C15 Pt2Na (space group Fd-3m, no. 227) | PBE (remark: doubtful) | electronic DOS in a window of about ±0.2 eV centered on the Fermi energy 0.420 states/eV per atom
WMoGe2Si2 (space group Amm2), +3% biaxial strain in the (001) plane | PBE (remark: doubtful) | electronic DOS in a window of about ±0.2 eV centered on the Fermi energy 0.144 states/eV per atom
Fe2HfBaSi2 (space group P4mm, no. 99), +1.6% biaxial strain in the (100) plane | WC | electronic DOS in a window of about ±0.2 eV centered on the Fermi energy 0.787 states/eV per atom
Pt3ZrSi3Ge (space group Pm, no. 6) | r2SCAN | electronic DOS in a window of about ±0.2 eV centered on the Fermi energy 0.414 states/eV per atom
Ge4Si3C (space group Cm), -2.4% biaxial strain in the (001) plane | GFN1-xTB (tight binding) | electronic DOS in a window of about ±0.2 eV centered on the Fermi energy 0.194 states/eV per atom | E_strain 9.982 meV/atom | mean biaxial stress (tension positive) -3.193 GPa
TiWS3Se (space group P3m1, no. 156), at 6 GPa | rev-vdW-DF2 | electronic DOS in a window of about ±0.2 eV centered on the Fermi energy 0.290 states/eV per atom
TiGeS3Se (space group P3m1, no. 156) | LDA | electronic DOS in a window of about ±0.2 eV centered on the Fermi energy 0.144 states/eV per atom
MoReSe4 (space group Cm), on the lattice of MoReS4 | rev-vdW-DF2 | electronic DOS in a window of about ±0.2 eV centered on the Fermi energy 0.364 states/eV per atom
cubic titanium carbide | PBE | electronic DOS in a window of about ±0.2 eV centered on the Fermi energy 0.150 states/eV per atom | average Fermi velocity 5.697 10⁵ m/s | GH 179.1 GPa | Hill Young's modulus EH 434.4 GPa | second-order elastic constant C11 513.9 GPa | second-order elastic constant C12 120.8 GPa; vs experiment: shear modulus 193.1 GPa, Young's modulus 460 GPa (293 K), C11 500 GPa, C12 113 GPa (NaCl structure)
GeSi4C5 (space group R3m), at 6 GPa | LDA | electronic DOS in a window of about ±0.2 eV centered on the Fermi energy 0.158 states/eV per atom
CsCl-type ruthenium aluminide, at 12 GPa | PBE | electronic DOS in a window of about ±0.2 eV centered on the Fermi energy 0.760 states/eV per atom | average Fermi velocity 5.761 10⁵ m/s
PtNi3Sn4 (space group R3m) | r2SCAN | electronic DOS in a window of about ±0.2 eV centered on the Fermi energy 0.368 states/eV per atom
Co2PtTiSi4 (space group Pm, no. 6) | PBEsol | electronic DOS in a window of about ±0.2 eV centered on the Fermi energy 0.522 states/eV per atom
B2 nickel monosilicide | PBE | electronic DOS in a window of about ±0.2 eV centered on the Fermi energy 0.324 states/eV per atom
WNbS3Se (space group P3m1, no. 156) | PW91 | electronic DOS in a window of about ±0.2 eV centered on the Fermi energy 0.463 states/eV per atom
Ni5PtCo2 (space group P4/mmm, no. 123) | revPBE | electronic DOS in a window of about ±0.2 eV centered on the Fermi energy 1.410 states/eV per atom | spin polarization ratio near the Fermi energy -75.93 % | maximum local spin moment 1.811 μ_B
ε-titanium hydride | PBEsol | electronic DOS in a window of about ±0.2 eV centered on the Fermi energy 0.381 states/eV per atom | free-carrier plasma energy averaged over all directions 3.180 eV | ħω_p,ab 3.112 eV | c-axis Drude plasma frequency 3.313 eV | direction-averaged resistivity scaling figure of merit (ρ0λ) 15.03 10⁻¹⁶ Ω m² | (ρλ)_ab 15.78 10⁻¹⁶ Ω m²
HFeSe2 (space group Pnnm, no. 58) | LDA | electronic DOS in a window of about ±0.2 eV centered on the Fermi energy 0.600 states/eV per atom | spin polarization ratio near the Fermi energy 8.64 % | maximum local spin moment 0.549 μ_B
AgF (space group Fm-3m), on the lattice of NaF | BLYP (remark: doubtful) | electronic DOS in a window of about ±0.2 eV centered on the Fermi energy 0.182 states/eV per atom
FeCo (space group Cmmm, no. 65), at 6 GPa | vdW-DF-cx | electronic DOS in a window of about ±0.2 eV centered on the Fermi energy 0.944 states/eV per atom | average Fermi velocity 3.491 10⁵ m/s | spin polarization ratio near the Fermi energy -59.38 % | maximum local spin moment 2.500 μ_B; vs experiment: Fe0.5Co0.5 (alloy) at ambient pressure: ordered moment 2.9 μB (for Fe, neutron diffraction)
W3Nb2C2N3 (space group P-6m2, no. 187), +1% biaxial strain in the (0001) plane | RPBE | electronic DOS in a window of about ±0.2 eV centered on the Fermi energy 0.264 states/eV per atom
RuRhCo2 (space group Cmmm) | r2SCAN+rVV10 | electronic DOS in a window of about ±0.2 eV centered on the Fermi energy 1.032 states/eV per atom | average Fermi velocity 3.349 10⁵ m/s | spin polarization ratio near the Fermi energy -18.73 % | maximum local spin moment 2.079 μ_B
AlBe (space group P-6m2, no. 187), at 6 GPa | PBE | electronic DOS in a window of about ±0.2 eV centered on the Fermi energy 0.389 states/eV per atom | average Fermi velocity 11.49 10⁵ m/s
NiPdCo2Ge4 (space group Pm, no. 6), on the lattice of Pt2PdNiGe4 | vdW-DF-cx | electronic DOS in a window of about ±0.2 eV centered on the Fermi energy 0.532 states/eV per atom